DFT results

Within LDA, Co2 Mo1 P4 V1 (space group P6̄m2, #187) (-1.5% [0001] uniaxial strain) is found to have a unit-cell edge length a of 3.251 Å, a unit-cell edge length c of 10.75 Å, a mass density of 6.558 g cm⁻³, a ⟨d_NN⟩ of 2.261 Å, a d_min(Mo–first shell) of 2.444 Å and a largest Mo–ligand distance in the first coordination shell of 2.710 Å. Within PBE+U, Ba1 Cr2 F10 (space group Fmm2, #42) is found to have an enthalpy of formation of -3.07 eV/atom. Within PBE+D3(BJ), As1 Ca3 O7 Ta1 (space group I4mm, #107) is found to have a mass density of 4.941 g cm⁻³, a ⟨d_NN⟩ of 2.047 Å, a unit-cell edge length a of 3.990 Å, a unit-cell edge length c of 20.60 Å and a mean As-site bond distance (CN = 4) of 1.970 Å. Within PBE+U, Ga3 Li3 Nb1 O8 (space group R3̄m, #166) (remark: doubtful) is found to have an average DOS within approximately ±0.4 eV of the Fermi level of 0.243 states/eV per atom. Ta2VO6 (space group Cmmm) was studied in PET-OMat-S (machine-learned potential) (remark: without LO-TO splitting), where its ω_max(Γ) equals 810 cm^-1. In1 Pt1 Tl1 (space group F4̄3m, #216) was studied in LDA, where its average DOS within approximately ±0.2 eV of the Fermi level equals 0.439 states/eV per atom and its Fermi velocity averaged over the Fermi surface equals 9.281 10⁵ m/s. Al1 Ga1 In2 Sb4 (space group Pmm2, #25) was studied in SevenNet-l3i5 (machine-learned potential) (remark: without LO-TO splitting), where its ω_max(Γ) equals 263 cm^-1. rutile SnO₂ (space group P4₂/mnm, #136) was studied in TASK, where its calculated minimum direct energy gap equals 2.608 eV. When SnO2 (P42/mnm) is measured, the band gap is 3.5 eV (approximate). vacancy-ordered double perovskite Rb₂TiCl₆ (space group Fm3̄m, #225) (lattice fixed to that of K₂TiCl₆) was studied in GW (G0W0 from PBE), where its calculated energy gap equals 4.65 eV. O2 Ti1 (space group P3₂21, #154) was studied in HSEsol, where its calculated minimum direct energy gap equals 5.133 eV. Experiment gives O2 Ti1 (anatase, I41/amd) a smallest direct gap of 3.5 eV. Within PBE, C1 Ga1 Ge1 V1 (space group R3m, #160) is found to have an atomic volume of 15.6 Å³ per atom. As3 Ga1 In2 (space group I4̄m2, #119) was studied in PET-OMat-S (machine-learned potential), where its lowest q = 0 optical phonon frequency ν_opt (minus sign if imaginary) equals 50.79 cm^-1. ferroelectric LiTaO₃ (+1% strain along the [112̄0] axis, no transverse cell relaxation) was studied in PBEsol, where its strain energy equals 0.586 meV/atom and its σ (uniaxial, tension positive) equals 2.309 GPa. Within PBE, fcc Au is found to have an atomic volume of 17.9 Å³ per atom. In experiments on it, the volume is 16.88 Å³/atom (293 K, diffraction). Li1 Mg14 Sn1 (space group Amm2, #38) was studied in PBEsol, where its atomic volume equals 22.2 Å³ per atom. h-BN (under 1.5 GPa pressure) was studied in GW (G0W0 from PBE), where its calculated minimum direct energy gap equals 4.909 eV. When BN (hexagonal (layered), P63/mmc) is measured, the smallest direct gap is 6.42 eV (film, 300 K, photocurrent excitation spectroscopy).